Computed values

Crystal & Symmetry & System & Method & Remark & Result & expt. \\
\hline
MgHfN2 & I-42d & - & PBEsol & - & mass density 6.893 g/cm³; average nearest-neighbor distance 2.064 Å; length of lattice vector a 4.812 Å; c-axis length 9.606 Å; Hf-site bond length averaged over the 4 nearest neighbours 2.046 Å & - \\
cubic germanium telluride & Fm$\bar{3}$m, No. 225 & - & r²SCAN & - & cell volume per atom 26.6 Å3/atom & volume = 27.27 Å³/atom (diffraction) \\
Hf$_{3}$Zr$_{2}$S$_{10}$ & - & freestanding sheet & PBE & - & IP 6.44 eV & - \\
L10 titanium aluminide & - & - & LDA & - & bulk elastic modulus 128 GPa & TiAl (γ, P4/mmm): bulk modulus = 110 GPa (298 K) \\
o-hafnium oxide & Pca2$_{1}$, No. 29 & - & PET-MAD-S 1.6+D3(BJ) (machine-learned potential) & - & cell volume per atom 11.1 Å3/atom & HfO2 (P21/c): volume = 11.53 Å³/atom (diffraction) \\
Cu2InGaO4 & C2/m & at 2.5 GPa & r²SCAN & doubtful & hole conductivity effective mass (directional harmonic mean) 2.884 m_e & - \\
tetragonal SiGe$_{2}$N$_{4}$ & I$\bar{4}$2d, No. 122 & - & PBEsol & - & cell volume per atom 10.7 Å3/atom & - \\
monoclinic SnGeSi$_{6}$O$_{16}$ & C2, No. 5 & (010) biaxial strain, ε = +1% & PBEsol & - & cell volume per atom 15.4 Å3/atom & - \\
LaSc2S4I & P4/mmm & - & PBEsol & - & electron band mass 0.76 m_e & - \\
Sb$_{2}$SeTe$_{2}$ & - & freestanding sheet & PBE+D3(BJ) & - & electron affinity (EA) 4.40 eV & - \\
cubic PtCu & Pm$\bar{3}$m, No. 221 & P = 12 GPa & PBE & - & cell volume per atom 13.1 Å3/atom & - \\
trigonal Li$_{2}$MnN$_{2}$ & P$\bar{3}$m1, No. 164 & -1.5% [1$\bar{1}$00] uniaxial strain & optB86b-vdW+U & - & net magnetization 0.60 μB/atom & - \\
rhombohedral KBe$_{2}$BO$_{3}$F$_{2}$ & R32, No. 155 & relaxed from C2 & SevenNet-0 (machine-learned potential) & - & energy relative to the R32 phase 0.030 meV atom⁻¹ & - \\
LiHV2O6 & R3 & - & PET-MAD-S 1.6 (machine-learned potential) & - & lowest ω$_{opt}$(Γ) (< 0 if imaginary) -1504 cm⁻¹ & - \\
Li6CS & P-6m2 & +3% biaxial strain in the (0001) plane, other dimensions held & MACE-MPA-0 (machine-learned potential) & - & E(ε) − E(0) 7.485 meV atom⁻¹; mean biaxial stress (tension positive) 3.057 GPa & - \\
orthorhombic Sr$_{2}$ZrTiO$_{6}$ & Pmm2, No. 25 & - & LDA & doubtful: it includes the strain energy of another functional's geometry & E$_{form}$ -3.58 eV/atom & - \\
rhombohedral ScIn$_{2}$GaO$_{6}$ & R3, No. 146 & (0001) biaxial strain, ε = -1.2% & PBE & - & cell volume per atom 11.9 Å3/atom & - \\
ZnMn2O4 & I41/a & - & PBEsol & not the ground state & E$_{form}$ -1.63 eV/atom & ZnMn2O4 (hetaerolite, I41/amd): formation enthalpy = -1337 kJ/mol (298.15 K) \\
Fe3Co4PtPd4 & Pmm2 & -1.5% biaxial strain in the (010) plane & PBEsol & - & net magnetization 1.44 μB/atom & - \\
orthorhombic nickel germanide & - & - & r²SCAN & - & calculated bandgap energy 0.00 eV & - \\
rhombohedral Cu$_{8}$ZnCdO$_{10}$ & R$\bar{3}$m, No. 166 & - & MACE-MPA-0 (machine-learned potential) & - & cell volume per atom 10.0 Å3/atom & - \\
rhombohedral Ag$_{2}$ClI & R$\bar{3}$m, No. 166 & - & r²SCAN & doubtful: it includes the strain energy of another functional's geometry & E$_{form}$ -0.48 eV/atom & - \\
orthorhombic Ta$_{3}$NbO$_{10}$ & Pmm2, No. 25 & +2% biaxial strain in (100), no Poisson relaxation & PET-OMAD-S (machine-learned potential) & - & E(ε) − E(0) 14.56 meV atom⁻¹; mean biaxial stress (tension positive) 8.662 GPa & - \\
rhombohedral BaB$_{2}$ZrO$_{6}$ & R$\bar{3}$, No. 148 & (0001) biaxial strain, ε = -3% & HSE06@PBE & - & calculated lowest direct bandgap 6.782 eV & - \\